Calculated properties

Ba3ZrTi2O9 (space group Amm2) | rigid-ion Morse (force field) (remark: doubtful) | average volume per atom: 13.5 Å³/atom
MoSSe, free-standing 2D crystal, both in-plane lattice constants changed by +1.2% | GFN1-xTB (tight binding) | lowest zone-center optical phonon frequency (negative if imaginary): 94.76 1/cm
Ni2InSb (space group Pmma, #51) | DFT (PBE) | lowest zone-center optical phonon frequency (negative if imaginary): 59.79 1/cm
Dy2Ni3Ga9 (space group Cmcm) | DFT (PBE) | formation energy per atom: -0.49 eV per atom
ScInGa2O6 (space group R3), R3 order with 38% unlike pairs | hybrid DFT (HSE06) (remark: doubtful: it includes the strain energy of another functional's geometry) | energy relative to the R3 ordering with 25% unlike pairs: 0.857 meV per atom
K2CaC2O6 (space group R-3m, #166), uniaxially strained by +1.5% along [1-100] | PBEsol+D3 | m_h* (harmonic average over directions): 2.165 m0 | strain energy: 0.875 meV per atom | uniaxial stress (+ tensile, − compressive): 1.407 GPa
Ba2FeTaO6 (space group P4/mmm, #123) | revPBE | net magnetic moment μ: 0.43 μB/atom
CaZn3O4 (space group I-42m) | DFT (r2SCAN) | ρ: 4.774 g/cc | avg. NN distance r_NN: 2.010 Å | length of lattice vector a: 4.784 Å | c-axis length: 9.124 Å | average distance from the Ca site to its 4 nearest neighbors: 2.225 Å
PtNi5 (space group Cmmm), -2% uniaxial strain along [001] | DFT (PBE) | distance from Ni to its farthest first-shell neighbor: 2.607 Å | mean transverse normal strain: 0.777 %
CdZnAsCl (space group P3m1, #156) | PBE+D3(BJ) | length of lattice vector a: 4.390 Å | c-axis length: 6.489 Å | ρ: 4.418 g/cc | avg. NN distance r_NN: 2.492 Å
CO2 (space group P3221) | DFT (PBEsol) | calculated E_g^dir: 6.268 eV
InGaAlAs3 (space group Cm, #8), Cm chemical order, 71% hetero-pairs | GFN1-xTB (tight binding) | average volume per atom: 23.6 Å³/atom
WN (space group P6_3/mmc, #194) | DFT (PBEsol) | electronic density of states near the Fermi level (within about 0.2 eV): 0.396 states/eV per atom | average Fermi velocity: 8.041 10⁵ m/s
RuCu2Al3 (space group Fmm2, #42) | revTPSS | electronic density of states near the Fermi level (within about 0.2 eV): 0.440 states/eV per atom
As2OSe2 (space group P4/nmm, #129) | DFT-LDA | lowest zone-center optical phonon frequency (negative if imaginary): -162.2 1/cm
TaNbVN3 (space group P3m1, #156), uniaxially strained by -1.5% along [0001] | DFT (PBEsol) | electronic density of states near the Fermi level (within about 0.2 eV): 0.142 states/eV per atom
SnMgO2, free-standing 2D crystal, +3% uniaxial strain along the shortest lattice vector | DFT (r2SCAN) (remark: doubtful) | E_vac − E_VBM: 3.66 eV
CsLuS2O8 (space group C2/m, #12), +1% biaxial strain parallel to (100) | DFT (r2SCAN) (remark: doubtful) | m_h* (harmonic average over directions): 3.760 m0
SbNbCSn (space group P3m1, #156), at a pressure of 0.5 GPa | MACE-MPA-0 (machine-learned potential) (remark: doubtful: it relaxed to a cell whose proportions differ from the given one's by over 8%) | average volume per atom: 19.7 Å³/atom
Ga2SeS, free-standing 2D crystal, both in-plane lattice constants changed by -0.5% | DFT (r2SCAN) (remark: doubtful) | E_vac − E_CBM: 3.59 eV
Sn2S2SeTe (space group P3m1, #156), P3m1 chemical order, 30% hetero-pairs | PBE+D3(BJ) | ρ: 5.610 g/cc | avg. NN distance r_NN: 2.693 Å | length of lattice vector a: 3.799 Å | c-axis length: 24.07 Å
YNi3GaBi (space group P-6m2, #187) | DFT (PBE) | electronic density of states near the Fermi level (within about 0.2 eV): 0.864 states/eV per atom
NiAs-type CrSb | rSCAN | calculated bandgap: 0.00 eV [expt.: band gap 0 eV (a metal, no gap)]
hcp Ag, under uniaxial strain of +1% in the [0001] direction, other dimensions fixed | DFT (PBE) | avg. NN distance r_NN: 2.937 Å | minimum distance from Ag to its nearest neighbors: 2.937 Å | distance from Ag to its farthest first-shell neighbor: 2.951 Å
Y2GaAl2N5 (space group R3m, #160) | DFT (PBEsol) | calculated bandgap: 1.72 eV
MgTiAgTl (space group F-43m, #216) | DFT (PBE) | DOS(E_F): 0.703 states/eV per atom | average Fermi velocity: 2.604 10⁵ m/s | polycrystalline shear modulus in the Voigt-Reuss-Hill approximation: 31.00 GPa | polycrystalline Young's modulus (Hill): 81.87 GPa | elastic constant C11: 98.62 GPa | elastic constant C12: 64.56 GPa
Bi2FeAlO6 (space group Amm2, #38) | DFT (PBEsol) (remark: not the ground state; doubtful: the cells may be in different spin or electronic states, so their differences needn't come from the stated change) | average volume per atom: 11.5 Å³/atom
SnSiGe2 (space group P3m1, #156), uniaxially strained by +1.2% along [11-20] | PET-MAD-S 1.6+D3(BJ) (machine-learned potential) | lowest zone-center optical phonon frequency (negative if imaginary): 41.93 1/cm
FeGeSi (space group Fmmm, #69) | DFT (PBEsol) | formation energy per atom: -0.26 eV per atom
Ga3AlN3P (space group P3m1, #156), sheared by +4.5% between the [0001] and [1-100] axes | SCAN | electronic density of states near the Fermi level (within about 0.2 eV): 0.054 states/eV per atom
ZrTiGeSi3 (space group C2, #5), -3% biaxial strain parallel to (001) | DFT (PBE) | average volume per atom: 15.1 Å³/atom
Bi2Sr2CaCu2O8 (space group I4/mmm, #139), at a pressure of 4.5 GPa | PBE+D3(BJ) | average volume per atom: 13.7 Å³/atom